Computed values

Ba₃HfZr₂O₉ (space group No. 65), +3% biaxial strain in the (001) plane by LAK (remark: doubtful) → hole mass (harmonic mean over directions) 1.302 m_e
SrAl₂HfO₆ (space group No. 44), -0.8% biaxial strain in the (001) plane by DFT (PBE) → calculated smallest direct gap 4.070 eV
Ba₃In₂O₆ (space group No. 139) by DFT (PBEsol) → lattice constant a 4.183 Å, lattice constant c 21.52 Å, density 6.505 g/cm³, mean distance to the nearest neighbour 2.243 Å, shortest distance from In to its first shell of neighbours 2.073 Å, longest distance from In to its first shell of neighbours 2.129 Å [observed: a = 4.192, c = 21.689 Å (diffraction)]
ZnTe (space group F-43m), -4.5% uniaxial strain along [110] by r2SCAN meta-GGA (remark: without LO-TO splitting) → top optical phonon 184 cm⁻¹ [observed: unstrained ZnTe (zinc blende, F-43m): highest zone-centre phonon = 177 cm⁻¹ (single crystal, 300 K, off-resonance Raman)]
LiAgClBr (space group No. 123) by revTPSS → hole mass (harmonic mean over directions) 0.576 m_e
TlO₄Cl (space group No. 216), +2.25% biaxial strain in the (110) plane, other dimensions held by DFT (PBE) → mean distance to the nearest neighbour 1.758 Å, shortest distance from O to its first shell of neighbours 1.468 Å, longest distance from O to its first shell of neighbours 1.469 Å
BiSbTe₃ (space group No. 156), +1.5% uniaxial strain along [11-20] by r2SCAN+D3(BJ) → mean transverse strain -0.516 %
Sc₂Ge₂Te₅ (space group No. 164), +1% biaxial strain in the (11-20) plane by HSE06 hybrid DFT → calculated band gap 1.12 eV
2H-WSe2 (space group P63/mmc) by optB88-vdW → volume 21.5 Å³ per atom [observed: volume = 20.15 Å³/atom (diffraction)]
BiSb₃Se₆, sheet by DFT-LDA → ionization potential 5.85 eV
GeSi₂ (space group No. 139) by DFT (PBEsol) → density 4.490 g/cm³, mean distance to the nearest neighbour 2.657 Å, lattice constant a 3.252 Å, lattice constant c 9.009 Å, mean distance from the Ge site to its 14 nearest neighbours 2.959 Å
Li₂TaNbO₆ (space group No. 5), +2% biaxial strain in the (100) plane, other dimensions held by DFT-LDA → hole mass (harmonic mean over directions) 1.547 m_e